{"formula": "copper indium telluride", "sg": "R-3m, rhombohedral", "expt.": "CuInTe2 (I-42d): volume = 29.33 Å³/atom (diffraction)", "xc": "WC", "average volume per atom [Å³ per atom]": 24}